Compound	Space group	Case	Method	Remark	Result	experiment
InS	Pnnm	-1.2% biaxial strain in the (100) plane	DFT-r2SCAN	-	maximum first-shell S–neighbour separation r_max 2.547 Å; ε_zz (z normal to the (100) plane) 2.516 %	-
LuScTi4Co6	I4/mmm	-	DFT-r2SCAN	-	unit cell dimension a 4.304 Å; c-axis length 18.61 Å; D_calc 7.370 g/cc; mean nearest-neighbor separation 2.594 Å	-
YScF6	Fm-3m	-	DFT-r2SCAN	doubtful	hole eff. mass (directional harmonic avg.) 3.996 m_e	-
ordered InAs0.2Sb0.8	I-4	-	optPBE-vdW	without LO-TO splitting	maximum zone-center phonon frequency (no LO-TO splitting) 189 1/cm	-
AlLa2	P4/mmm	in the unit cell of MgLa2	DFT-HSE06	-	theoretical bandgap 0.00 eV	-
ordered Zr0.5Ti1.5N2O	Cm	-	MS-B86bl	doubtful: it includes the strain energy of another functional's geometry	heat of formation -1.85 eV atom⁻¹	-
LaIr2B2	Fddd	-	DFT-HSE06	-	heat of formation -0.88 eV atom⁻¹	-
β-beryllium oxide	-	biaxially strained by -1.2% in the (100) plane	WC	-	theoretical lowest direct band-gap energy E_dir 7.330 eV	unstrained BeO (wurtzite, P63mc): band gap = 10.6 eV
CuNiGe3O8	Cm	biaxially strained by -0.75% in the (100) plane	PET-OMat-S (machine-learned potential)	without LO-TO splitting	maximum zone-center phonon frequency (no LO-TO splitting) 705 1/cm	-
trititanium aluminide	Pmmn	-	r2SCAN+D3(BJ)+SOC	-	theoretical bandgap 0.00 eV	Ti3Al (P63/mmc): band gap = 0 eV (metallic, no gap)
AgCuAl2Te4	I-42m	-	DFT-r2SCAN	-	unit cell dimension a 6.095 Å; c-axis length 12.48 Å; D_calc 5.273 g/cc; mean nearest-neighbor separation 2.618 Å; average distance from Al to its 4 nearest neighbors 2.657 Å	-
Ra2LaPO6	Fm-3m	-	optB88-vdW	-	theoretical bandgap 4.35 eV	-
Tl4As3Bi	P-43m	-	DFT-PBEsol	-	bulk modulus B 41 GPa	-
RbRhO2	R-3m	-	DFT-r2SCAN	-	lowest optical-branch frequency at the BZ center (negative for an imaginary mode) 99.00 1/cm; average κ_L at 300 K 26.99 W/m-K; basal-plane (⊥ c) lattice thermal conductivity at T = 300 K 35.85 W/m-K; lattice thermal conductivity parallel to c (300 K) 9.281 W/m-K; κ_l,avg (300 K, no isotope scattering) 27.64 W/m-K	-
Ta2Co	I4/mcm	-	DFT-r2SCAN	-	D_calc 15.23 g/cc; mean nearest-neighbor separation 2.559 Å; unit cell dimension a 6.080 Å; c-axis length 4.965 Å; average Ta-site bond length (15 nearest neighbors) 2.970 Å	a = 6.116, c = 4.969 Å (diffraction)
CuCd2Zn3O6	R3	-	DFT-PBEsol	-	cell volume per atom 13.0 Å^3/atom	-